rhombohedral Be4TaC3 in R-3m, rhombohedral; r2SCAN; calculated density: 6.69 g/cm³; E_compound − E_competing phases: 24 meV atom⁻¹; cohesive energy per atom: 6.11 eV per atom; N(EF): 0.11 per eV per atom
monoclinic Sn4Mn2Li7O14 in C2, monoclinic; r2SCAN+U; total magnetic moment per atom: 0.00 μB per atom
CsAlSe2 in C2/c; r2SCAN; E_form: -1.40 eV per atom
tetragonal tin disulfide (SnS2) in I-42d, tetragonal; r2SCAN; cell volume per atom: 28.9 Å³/atom
Mn2NbVO6 in R3; r2SCAN; calculated density: 5.21 g/cm³; cohesive energy per atom: 5.93 eV per atom
rhombohedral ordered BaZr0.25Ti0.75O3 in R3m, rhombohedral; r2SCANh; cell volume per atom: 13.4 Å³/atom
monoclinic RhNiLa2O6 in P21/c, monoclinic; HSE06; calculated minimum direct energy gap: 1.69 eV; calculated density: 7.29 g/cm³
tetragonal FeBaO2F in P4/mmm, tetragonal; r2SCAN; largest site-resolved magnetic moment: 3.78 μB; Js: 0.00 T; energy of the lowest non-ferromagnetic order relative to the ferromagnetic state: -184 meV per magnetic atom [experiment: FeBaO2F (6H hexagonal perovskite, P63/mmc): ordered moment 3.32 μB (for Fe, 300 K, neutron powder diffraction)]
cubic WTl2NaF6 in Fm-3m, cubic; r2SCAN; largest site-resolved magnetic moment: 1.45 μB; Js: 0.22 T; energy of the lowest non-ferromagnetic order relative to the ferromagnetic state: 0.0 meV per magnetic atom
tetragonal TiSi5O12 in I-4m2, tetragonal; r2SCAN; cell volume per atom: 21.2 Å³/atom
hexagonal AlGaGd in P-6m2, hexagonal, compare: mixture; PBE; equilibrium volume V0 (GGA-PBE): 21.23 Å³/atom; formation energy ΔEf at the Perdew–Burke–Ernzerhof level: -0.570 eV per atom; maximum atomic magnetic moment (PBE): 7.04 μB
monoclinic MoNbKO6 in Pm, monoclinic; r2SCAN; calculated density: 4.58 g/cm³; E_compound − E_competing phases: 74 meV atom⁻¹; cohesive energy per atom: 5.75 eV per atom